YbHBr (P4/nmm): theory against experiment

### Lattice constant a
| source | value | notes |
|---|---|---|
| HSE | 3.846 Å | calculated |
| measured | 3.911 Å | powder, Guinier X-ray diffraction |

### Lattice constant c
| source | value | notes |
|---|---|---|
| HSE | 8.731 Å | calculated |
| measured | 7.565 Å | powder, Guinier X-ray diffraction |